Formula  Space group  System  experimental value  Theory  Remark  Result
Zr2Mn2GaGeC2  P-6m2, No. 187  m/n superlattice, m = 1, n = 1  -  MS1  -  magnetic moment per atom 0.36 μ_B/atom
Hf2Pd2Ni2ZnGa  P-4m2, No. 115  m/n superlattice, m = 2, n = 2  -  GGA-PBEsol  -  formation energy from the elements -0.59 eV atom⁻¹
SnZnS2  -  2D form, bilayer, one layer rotated by 180°, S directly above S  -  HSE  -  density of states N(E) averaged over approximately E_F ± 0.2 eV 0.175 states/eV per atom
Nb2Mo5W5  P2/c, No. 13  m/n superlattice, m = 2, n = 2  -  PET-OMat-S (machine-learned potential)  -  bulk elastic modulus 255 GPa
LiMgYAg  Pmm2, No. 25  m/n superlattice, m = 2, n = 2  -  PET-OMAD-S (machine-learned potential)  -  shear modulus (VRH average) 12.03 GPa; VRH Young's modulus 33.20 GPa; Poisson's ratio ν_H in the Hill approximation 0.380; isotropic aggregate V_P 3.712 km/s; aggregate shear-wave velocity V_S 1.631 km/s; elastic Debye temperature θ_D 198.9 K
Mn4Co2SnSi  P-4m2, No. 115  m/n superlattice, m = 1, n = 1  -  MACE-MPA-0 (machine-learned potential)  -  formation energy from the elements -0.15 eV atom⁻¹
TiCoSi  Pnma  -  -  PET-OMat-S (machine-learned potential)  -  atomic volume 13.0 Å³/atom
Zr2InAl  Cmmm, No. 65  -  -  GGA-PBEsol  -  atomic volume 20.1 Å³/atom
Zr6Ga2CN  Amm2, No. 38  m/n superlattice, m = 2, n = 2  -  GGA-PBEsol  -  density of states N(E) averaged over approximately E_F ± 0.4 eV 0.643 states/eV per atom
Ba2CPNIBr  Cm, No. 8  m/n superlattice, m = 1, n = 1  -  MS2  -  atomic volume 33.3 Å³/atom
InS (indium monosulfide)  Fm-3m, No. 225  -  InS (Pnnm): volume = 23.29 Å³/atom (diffraction)  SG4  -  atomic volume 21.6 Å³/atom
HfZrInN  P2/c, No. 13  m/n superlattice, m = 2, n = 2  -  r²SCAN  -  formation energy from the elements -1.18 eV atom⁻¹
TaRuGe  Pnma  -  -  vdW-DF3-opt2  -  density of states N(E) averaged over approximately E_F ± 0.4 eV 0.614 states/eV per atom
Hf2Ru  P4/mmm  -  -  vdW-DF-cx  doubtful: it includes the strain energy of another functional's geometry  formation energy from the elements -0.50 eV atom⁻¹
Rb2SrCaAsP  Pm, No. 6  m/n superlattice, m = 2, n = 2  -  r²SCAN  -  average distance between As and its 4 nearest neighbours 3.050 Å; average distance between P and its 4 nearest neighbours 2.975 Å
HfNbSi2C4  Pm, No. 6  m/n superlattice, m = 1, n = 1  -  GGA-PBEsol  -  density of states N(E) averaged over approximately E_F ± 0.4 eV 0.293 states/eV per atom
PbSe2 (lead diselenide)  Pnnm, No. 58  -  -  MACE-MPA-0 (machine-learned potential)  -  atomic volume 32.5 Å³/atom
cassiterite (tin dioxide)  -  -  -  GGA-PBEsol  -  hole effective mass (harmonic mean over directions) 1.393 m_0
Nb3Zn  Pm-3n, No. 223  -  -  r²SCAN  -  formation energy from the elements -0.02 eV atom⁻¹
SiGeS2Se2  C2/m, No. 12  m/n superlattice, m = 1, n = 1  -  GLLB-SC  -  electron effective mass 0.88 m_0
zircon-type LuCrO4  -  -  -  r²SCAN  -  magnetic moment per atom 0.17 μ_B/atom
Ti2CuAl2  I4mm, No. 107  -  -  r²SCAN  -  density of states N(E) averaged over approximately E_F ± 0.4 eV 0.645 states/eV per atom
Al2TeSSe  Cc  -  -  HSE  -  unit-cell parameter a 10.38 Å; b-axis length 9.833 Å; unit-cell edge length c 7.249 Å; density ρ 3.372 g/cm^3; average nearest-neighbor distance 2.371 Å; interaxial angle β in the conventional cell 128.8 °
NbCuNi  Imma  1 + 1 superlattice  -  TM  doubtful: it includes the strain energy of another functional's geometry  formation energy from the elements -0.04 eV atom⁻¹